DFT results

An isolated sheet of PtO2 was studied in MS2, where its theoretical minimum direct band gap equals 2.472 eV.
AgTaO3 (space group #221) was studied in PBE, where its atomic volume equals 13 Å^3/atom. In experiments on AgTaO3 (R3c), the volume is 12.10 Å³/atom (diffraction).
Within PET-MAD-S 1.6 (machine-learned potential), TiPtSe2Te2 (space group P3m1) (2 + 2 superlattice) is found to have an atomic volume of 25 Å^3/atom.
Mg3Sb2P4 (space group #215) was studied in r2SCAN, where its density of states N(E) averaged over approximately E_F ± 0.4 eV equals 0.234 states/eV per atom.